Calculated properties

formula  symmetry  system  theory  remark  ω_max(Γ) [cm-1]  observed
tetragonal KAuC2 (potassium gold carbide)  P42/mmc  (001) biaxial strain, ε = -2.4%  GGA-PBEsol  without LO-TO splitting  2109  unstrained KAuC2 (P4/mmm): highest zone-centre phonon 1997 cm⁻¹ (powder, Raman)
Mg3Te2Se  Immm  -  vdW-DF2  without LO-TO splitting  200  -
rhombohedral K2BaSnI6 (potassium barium tin iodide)  R3  -  MACE-MPA-0 (machine-learned potential)  without LO-TO splitting  101  -
triclinic MnIn2S2Se2  P1  keeping the MnGa2S2Se2 lattice  GGA-PBEsol  without LO-TO splitting  338  -